Task: estimate the r²SCAN+U result for vanadium(II) oxide (space group P2/c, no. 13).
Answer: volume per atom 10.0 A^3/atom
Experimentally, VO (Fm-3m) has a volume of 8.74 Å³/atom (diffraction).

Q: What does PBE give for Rb2VCl6 (space group I4/mmm, no. 139)?
A: The volume per atom is 29.5 A^3/atom.

Task: estimate the rev-vdW-DF2 result for Ag2SeCl6 (space group R-3, no. 148).
Answer: volume per atom 23.6 A^3/atom

Q: What does r2SCAN give for Hf6Re2C7 (space group P-3m1, no. 164) (spin polarization neglected)?
A: The volume per atom is 12.3 A^3/atom.

Task: estimate the HSE06 result for KHB2O4 (space group P1, no. 1).
Answer: volume per atom 12.6 A^3/atom

Q: What does PBE give for LaCu2O4 (space group I41/a, no. 88) (spin polarization neglected)?
A: The volume per atom is 12.4 A^3/atom.

Task: estimate the r2SCAN result for TmCu4Au (space group F-43m, no. 216).
Answer: volume per atom 14.3 A^3/atom

Task: estimate the r2SCAN result for OsSbAs (space group P21/c, no. 14).
Answer: volume per atom 19.3 A^3/atom